tetragonal silicon disulfide (I-42d, tetragonal), under uniaxial strain of -4.5% in the [100] direction, other dimensions fixed by DFT (r2SCAN) -> ΔE vs. the undeformed cell 9.114 meV atom⁻¹, uniaxial stress (tension positive) -3.033 GPa
WCoP (Pnma, orthorhombic) by DFT (PBE) -> lattice parameter a 5.789 angstrom, b-axis lattice constant 3.754 angstrom, c lattice constant 6.743 angstrom, ρ 12.41 g/cm^3, mean NN distance 2.252 angstrom, minimum first-shell distance around W 2.383 angstrom
Na6MnCl8 (Fm-3m) by DFT (PBE) -> atomic volume 24 Å³ per atom; vs observed: volume 23.59 Å³/atom (diffraction)
PdCoBaAs2 (I-4m2, tetragonal) by MACE-MPA-0 (machine-learned potential) (remark: not the ground state) -> bulk modulus B_0 54 GPa
GaIn2PAs2 (P-4m2, tetragonal) by DFT (PBEsol) -> enthalpy of formation -0.2 eV atom⁻¹
zirconium nitride chloride, sheet by WC -> calculated bandgap 1.7 eV
SnRb2BrClI4 (I4mm, tetragonal) by DFT (PBEsol) -> enthalpy of formation -1.2 eV atom⁻¹
4H-SiC (P63mc) by DFT (r2SCAN) -> electron band mass 0.35 m_0; vs observed: electron mass 0.36 m_e (4H, 300 K)
PbSn3Ge4Si4 (Cm, monoclinic), uniaxially strained by -0.5% along [010] by revTPSS -> calculated bandgap 0.0 eV
ZnHgTe2 (P3m1, trigonal) by MACE-MPA-0 (machine-learned potential) -> lowest optical phonon frequency at Γ (imaginary shown as negative) 33.37 1/cm
BiSbS3, sheet by PBE+D3(BJ) -> electron affinity (EA) 5.2 eV
Ni3CoHf2Si4 (C222, orthorhombic), uniaxially strained by -3% along [100] by DFT (PBEsol) -> N(E) within ~0.2 eV of E_F 0.584 states/eV per atom, spin polarisation near the Fermi level 7.05 %, maximum atom-resolved spin moment 0.304 μB, ΔE vs. the undeformed cell 9.200 meV atom⁻¹, uniaxial stress (tension positive) -7.704 GPa
Nb3HfO8 (I-42m, tetragonal) by DFT (PBEsol) (remark: doubtful) -> N(E) within ~0.4 eV of E_F 0.766 states/eV per atom
Co2RhTa (P4/mmm, tetragonal) by SevenNet-0 (machine-learned potential) -> C44 60.03 GPa, Poisson's ratio from the Hill-averaged bulk and shear moduli 0.388, longitudinal wave velocity of the polycrystalline aggregate 4.816 km/s, transverse sound velocity v_t of the polycrystalline aggregate 2.060 km/s, elastic Debye temperature θ_D 293.9 K
SnTiS4 (P3m1, trigonal), under 1.5 GPa by PBE0 -> calculated bandgap 1.6 eV
AlGaN2 (P3m1, trigonal) by DFT (PBE) -> enthalpy of formation -0.9 eV atom⁻¹
Sn2CaBaO6 (P4/mmm, tetragonal) by DFT (PBEsol) (remark: doubtful: it includes the strain energy of another functional's geometry) -> enthalpy of formation -2.3 eV atom⁻¹
HfSi2N4 (Pm, monoclinic), uniaxially strained by -1% along [010] by DFT-LDA -> ΔE vs. the undeformed cell 1.335 meV atom⁻¹, uniaxial stress (tension positive) -3.506 GPa
Ge2SeS (P4/mmm, tetragonal) by PET-OMat-S (machine-learned potential) -> C44 20.89 GPa, Poisson's ratio from the Hill-averaged bulk and shear moduli 0.285, longitudinal wave velocity of the polycrystalline aggregate 4.806 km/s, transverse sound velocity v_t of the polycrystalline aggregate 2.634 km/s, elastic Debye temperature θ_D 314.3 K
PdCoSi2 (P21/m) by DFT (PBE) -> lattice parameter a 5.411 angstrom, b-axis lattice constant 3.294 angstrom, c lattice constant 5.994 angstrom, ρ 6.887 g/cm^3, mean NN distance 2.327 angstrom, cell angle beta (conventional cell) 90.96 °
stannite HgCu2GeS4 (I-42m, tetragonal), uniaxially strained by +2.25% along [110] by DFT (r2SCAN) -> ΔE vs. the undeformed cell 2.603 meV atom⁻¹, uniaxial stress (tension positive) 1.910 GPa
wurtzite gallium phosphide, uniaxially strained by +1.5% along [1-100] by GW (G0W0 from PBE) -> calculated direct gap E_g,dir 1.983 eV; vs observed: GaP (P63mc): band gap 2.19 eV (nanostructure, film, 10 K, photoluminescence excitation)
rhombohedral BTO (R3m, rhombohedral) by hybrid DFT (HSE06) -> calculated direct gap E_g,dir 4.163 eV; vs observed: BaTiO3 (P4mm): smallest direct gap 3.05 eV (298 K, optical absorption)
bcc iron (Im-3m, cubic) by DFT (r2SCAN) -> atomic volume 12 Å³ per atom; vs observed: volume 11.64 Å³/atom (10 K, diffraction)